Crystal	Symmetry	Case	Theory	Enthalpy of formation [eV per atom]	observed
YNiSi	P-6m2	-	DFT (PBEsol)	-0.83	-
Li2Mg2Te3	R-3m	-	r2SCAN+rVV10	-1.03	-
K2BeTe2	Ibam	-	r2SCAN+rVV10	-0.97	-
CHAsO	P3m1	-	optB86b-vdW	-0.09	-
V3PtO	Pm-3m	-	r2SCAN meta-GGA	-1.18	-
Rb4MgZnO4	I222	-	HSE06 hybrid DFT	-1.45	-
tetragonal zircon BVO	I41/amd	-	r2SCAN+D4	-2.16	-
Mg2Pt	I4/mcm	-	DFT (PBEsol)	-0.67	formation enthalpy = -195.6 kJ/mol, or -0.6758 eV/atom (powder, 298 K, solution calorimetry in tin)
sodium aluminum fluoride	P-31m	non-spin-polarized	r2SCAN+rVV10	-3.36	Na3AlF6 (cryolite, P21/c): formation enthalpy = -3307.6 kJ/mol (298 K)
MgTiRh2	Fm-3m	-	r2SCAN meta-GGA	-0.83	-
BiWN3	R3c	-	r2SCAN meta-GGA	0.04	-
K4Nb3SbO12	R3m	-	r2SCAN meta-GGA	-2.52	-
Sc2ZrO5	Cmcm	-	r2SCAN meta-GGA	-3.79	-
RaPb2F6	I4/mmm	-	r2SCAN+rVV10	-3.07	-
ordered AlSb0.5P0.5	I-42d	-	r2SCAN+rVV10	-0.45	-
Ba3RuN3	P63/m	-	r2SCAN+rVV10	-0.72	-
SiBr2Cl4	C2	-	r2SCAN+rVV10	-1.02	-
Hg2GeSe4	Pmn21	-	r2SCAN+rVV10	-0.27	-
rock-salt HfN	Fm-3m	-	r2SCAN meta-GGA	-1.92	formation enthalpy = -368.84 kJ/mol (298 K)
KNa(CN)2	R-3m	-	r2SCAN+rVV10	-0.31	-
CuNi4O5	C2/m	-	r2SCAN meta-GGA	-1.04	-
Ac3AlC	Pm-3m	-	r2SCAN meta-GGA	-0.10	-
cadmium metagermanate	R-3c	-	r2SCAN meta-GGA	-1.55	-
KZrS2	P63/mmc	-	DFT (PBE)	-1.51	-